{"compound": "Mg4ZnNi3O8", "space_group": "P-6m2", "method": "PBEsol", "net magnetic moment [μB per atom]": 0.1}
{"compound": "Sc2ZrCo3", "space_group": "P4/mmm", "method": "HSE06", "net magnetic moment [μB per atom]": 0.2}
{"compound": "YFe4Ge2", "system": "(100)-cut slab, thickness of about 7 Å, with substitution of the outermost Ge by Sn", "method": "r2SCAN", "net magnetic moment [μB per atom]": 1.2}
{"compound": "PrB4", "space_group": "P4/mbm", "method": "HSE06", "net magnetic moment [μB per atom]": 0.4, "measured": "saturation moment per atom = 0.42 μB (magnetization)"}
{"compound": "Co2AgCu", "space_group": "R3m", "method": "r2SCAN+rVV10", "net magnetic moment [μB per atom]": 0.9}
{"compound": "MnFeS3", "space_group": "P21/m", "method": "r2SCAN", "net magnetic moment [μB per atom]": 1.4}
{"compound": "MnCo8", "space_group": "I4/mmm", "system": "(001) slab, film 6.9 angstroms in thickness", "method": "vdW-DF2", "net magnetic moment [μB per atom]": 1.9}
{"compound": "MgMnZn6", "space_group": "Amm2", "system": "(010) surface, 8.3 Å film", "method": "r2SCAN", "net magnetic moment [μB per atom]": 0.4}
{"compound": "Ni5Ag3", "space_group": "Cmmm", "method": "AM05+SOC", "net magnetic moment [μB per atom]": 0.2}
{"compound": "Pd4Ni5", "space_group": "I4/mmm", "system": "(100) surface, 7.8 Å film", "method": "r2SCAN", "net magnetic moment [μB per atom]": 0.6}
{"compound": "Pt3Ni4", "space_group": "R-3m", "system": "(11-20) slab, film 4.0 angstroms in thickness", "method": "PBEsol", "net magnetic moment [μB per atom]": 0.7}
{"compound": "Mn2CoO6", "space_group": "C2/m", "method": "HSEsol", "remark": "not the ground state", "net magnetic moment [μB per atom]": 0.8}
{"compound": "SrV3O8", "space_group": "C2/m", "system": "(110) slab, film 9.3 angstroms in thickness", "method": "HSE06", "net magnetic moment [μB per atom]": 0.1}
{"compound": "Fe5Si", "space_group": "Cmmm", "system": "(010) slab, film 5.9 angstroms in thickness", "method": "N12", "net magnetic moment [μB per atom]": 1.4}
{"compound": "HfZrV2S8", "space_group": "C2/m", "system": "two-dimensional (2D) nanosheet, layer count 2", "method": "LDA", "net magnetic moment [μB per atom]": 0.2}
{"compound": "rhombohedral CrCl3", "method": "LDA", "net magnetic moment [μB per atom]": 0.8, "measured": "saturation moment per atom = 0.75 μB (rhombohedral low-temperature phase, in a saturating field, 2 K, magnetization)"}
{"compound": "BaCuMnSe3", "space_group": "Cmcm", "system": "(110) surface, 7.6 Å film", "method": "HSE06", "net magnetic moment [μB per atom]": 0.7}
{"compound": "ErCoSi2", "space_group": "Cmcm", "method": "vdW-DF2", "net magnetic moment [μB per atom]": 0.7}
{"compound": "MnFeAl2", "space_group": "I-4m2", "system": "(100) slab, film 5.4 angstroms in thickness", "method": "r2SCAN", "net magnetic moment [μB per atom]": 1.4}
{"compound": "CrSeBr", "space_group": "Pmmn", "method": "LDA", "net magnetic moment [μB per atom]": 1.0}
{"compound": "L12-ordered CrPt3", "system": "(311) slab, film 3.5 angstroms in thickness", "method": "PBEsol", "net magnetic moment [μB per atom]": 0.8}
{"compound": "Co7Pt3", "space_group": "C2/m", "system": "(100) slab, film 12.8 angstroms in thickness", "method": "r2SCAN", "net magnetic moment [μB per atom]": 1.5}
{"compound": "NiF3", "space_group": "R-3", "system": "(11-20) slab, film 9.6 angstroms in thickness", "method": "HISS", "net magnetic moment [μB per atom]": 0.2}
{"compound": "Cs2UBr6", "space_group": "Fm-3m", "system": "(111) slab, film 19.1 angstroms in thickness", "method": "r2SCAN", "remark": "doubtful: the run may have ended in a false, metastable or unconverged electronic or spin state", "net magnetic moment [μB per atom]": 0.0}